GeVO4 [Cmmm], (110) surface, ending in O over Ge, from the bulk band edges by r2SCAN+U -> IP 7.7 eV
SrTiO3 [P21/m], (001) surface, ending in O over Sr, from the bulk band edges by HSE06 hybrid DFT -> electron affinity χ 1.0 eV [experiment: SrTiO3 (perovskite, Pm-3m): electron affinity 4.1 eV (single crystal)]
monoclinic HfO2 [P21/c], In on Hf's site next to interstitial Cu by PBE0 -> (2+/+) charge transition level above the VBM 1.22 eV, (+/0) charge transition level above the VBM 3.17 eV
Ba2PdPtIn4 [Amm2], (001) surface, ending in half a plane of Ba over 2 In and Pd and, on the other side, ending in half a plane of Ba over Ba, 2 In and Pt by r2SCAN meta-GGA -> surface energy γ̄ (mean of top and bottom surfaces) 0.67 J m-2, mean tensile surface stress averaged over in-plane directions 0.4 N/m
DyCo(CN)6 [P63/mmc], (10-10) surface, ending in 2 N over Dy, from the bulk band edges by HSE06 hybrid DFT (remark: 4f levels left out) -> electron affinity χ 2.7 eV
AcAt2H [R3m] by HSE06 hybrid DFT -> calculated electronic band gap of a single layer 4.12 eV
gallium(III) arsenide, Mo at an interstitial site by DD-RSH-CAM -> zero-phonon line energy E_ZPL for capture of a hole by the defect with charge 0 0.98 eV, lattice relaxation energy for hole capture by the 0 charge state 0.18 eV, ⟨ħω⟩ (h⁺ capture, initial q = 0) 25 meV, lower-bound Huang-Rhys factor for capture of a hole by the defect with charge 0 7.1, classical barrier ΔEb for non-radiative hole capture in the 0 charge state 0.90 eV, Eem (radiative h⁺ capture, initial charge 0) 0.80 eV
AgCl3Cs2(001) surface [Pnma], top layer Cs, then Cl, from the bulk band edges by r2SCAN+rVV10 -> electron affinity χ 1.1 eV